| Compound | Space group | System | experimental value | Theory | Remark | Result |
|---|---|---|---|---|---|---|
| Sb4Se4Br3Cl | Cm | - | - | r²SCAN+D3(BJ) | - | average volume per atom 30 Å³/atom |
| Al4Hg3InZn4 | I4mm, no. 107 | - | - | PET-OMAD-S (machine-learned potential) | - | bulk modulus B 62 GPa |
| Mn5Si | Cmmm, no. 65 | - | - | PBEsol | - | net spin moment 0.5 μB per atom |
| double perovskite LuBa2SbO6 | - | - | - | LDA (VWN) | - | computed direct band gap 3.496 eV |
| HgCdZnO3 | P1, no. 1 | - | - | MACE-MPA-0+D3(BJ) (machine-learned potential) | - | Hill-averaged shear modulus G_H 17.19 GPa; polycrystalline Young's modulus (Hill) 48.87 GPa; highest phonon frequency at q = 0 for the cell used in the calculation 491.0 cm⁻¹; ZnCd2O3–ZnHg2O3 mixing energy (Cc endmembers as reference) 1.154 meV atom⁻¹; Poisson's ratio (Hill) 0.422; longitudinal sound velocity v_l (polycrystalline) 4.066 km/s |
| ordered Sn0.25Ge0.375Si0.375 | Cm, no. 8 | - | - | LDA | - | Ge5Si3–Sn5Si3 mixing energy (Cm endmembers as reference) 16.48 meV atom⁻¹ |
| ZnPb3S3Se | P3m1, no. 156 | - | - | LDA | - | electron effective mass m* 0.45 mₑ |
| SnZrRa2O6 | Fm-3m, no. 225 | +2% biaxial strain in the (001) plane, other dimensions held | - | r²SCAN+D3(BJ) | - | mean electronic dielectric constant ε_∞ 4.415; isotropically averaged refractive index n(λ → ∞) 2.101; n_e − n_o -0.001 |
| Sr2ZnO3 | Immm | - | - | PBEsol | without LO-TO splitting | maximum zone-center phonon frequency (no LO-TO splitting) 527 cm⁻¹ |
| Au3Zr2Mg | P4/mmm, no. 123 | - | - | SevenNet-l3i5 (machine-learned potential) | - | lowest optical phonon frequency at Γ (imaginary shown as negative) 47.49 cm⁻¹ |
| beta′-molybdic anhydride | P21/c, no. 14 | -2% biaxial strain in the (001) plane | - | r2SCAN | - | total energy per atom referenced to zero strain 3.409 meV atom⁻¹; direction-averaged in-plane stress σ_ip (positive for tension) -2.325 GPa |
| CsNaZn2P2 | P4mm | - | - | PET-OMat-S (machine-learned potential) | - | average volume per atom 25 Å³/atom |
| Hg4Mg2Se3S3 | P1, no. 1 | - | - | r2SCAN | without LO-TO splitting | maximum zone-center phonon frequency (no LO-TO splitting) 351 cm⁻¹ |
| lithium platinate (Li2PtO3) | C2/m, no. 12 | at 10 GPa | Li2PtO3 (C2/m) at ambient pressure: band gap = 2.3 eV (UV-visible reflectance) | HSEsol | - | computed direct band gap 3.860 eV |
| MnCd2S3 | P63mc, no. 186 | on the lattice of Cd2ZnS3 | - | LDA | - | largest atomic spin magnetic moment 4.167 μB |
| TiV2N | P4/nmm | - | - | HISS | - | computed energy gap 0.0 eV |
| In3P2As | Pmn21 | - | - | PET-OMAD-S (machine-learned potential) | - | Hill-averaged shear modulus G_H 29.48 GPa; polycrystalline Young's modulus (Hill) 76.23 GPa; Poisson's ratio (Hill) 0.293; calculated Vickers hardness (empirical relation) 4.452 GPa; longitudinal sound velocity v_l (polycrystalline) 4.457 km/s; transverse elastic wave velocity in the polycrystal 2.413 km/s |
| TiO2(B) | C2/m | - | TiO2 (P42/mnm): volume = 10.41 Å³/atom (diffraction) | LDA | - | average volume per atom 12 Å³/atom |
| Al4AsS3 | I4/mmm | - | - | PET-OMAD-S (machine-learned potential) | - | average volume per atom 17 Å³/atom |
| Hg2CdMg3Se6 | C2/m, no. 12 | on the lattice of Mg3CdHg2S6 | - | PBEsol | - | computed energy gap 1.0 eV |
| CdSnAsSb | Cm | - | - | GAM | - | average volume per atom 35 Å³/atom |
| InTl3P2Sb2 | C2, no. 5 | - | - | r²SCAN-L | - | computed energy gap 0.0 eV |
| TaMo2TiSi4 | Pmm2, no. 25 | - | - | vdW-DF2 | - | density of states N(E) averaged over approximately E_F ± 0.2 eV 0.609 states/eV per atom |
| Al4BAs3Bi2 | R3m | on the lattice of Al4BAs3Sb2 | - | HSE06 | - | density of states N(E) averaged over approximately E_F ± 0.2 eV 0.053 states/eV per atom |
| C11b Al2Fe | - | - | - | PBEsol | - | average volume per atom 12 Å³/atom |
| PtPdSi | P4/nmm | - | - | HSE06 | without LO-TO splitting | maximum zone-center phonon frequency (no LO-TO splitting) 479 cm⁻¹ |
| Ga2CS | I-42d, no. 122 | -2.4% biaxial strain in the (100) plane | - | r2SCAN | - | lowest optical phonon frequency at Γ (imaginary shown as negative) 117.2 cm⁻¹; mean electronic dielectric constant ε_∞ 7.213; isotropically averaged refractive index n(λ → ∞) 2.686 |
| AlAg | P42/mmc, no. 131 | - | - | r2SCAN | - | density of states N(E) averaged over approximately E_F ± 0.2 eV 0.295 states/eV per atom |
| Fe3Ru3Zr2HfSi3 | Imm2, no. 44 | - | - | r2SCAN | doubtful | electron effective mass m* 0.75 mₑ |
| Cu2O | Pn-3m | - | volume = 12.97 Å³/atom (diffraction) | LDA | - | average volume per atom 12 Å³/atom |
| MnCo4Fe | P3m1, no. 156 | - | - | TASK | - | net spin moment 2.3 μB per atom |
| Cd2Ge2P3As | C2 | - | - | LDA | - | hole eff. mass (directional harmonic avg.) 0.074 mₑ |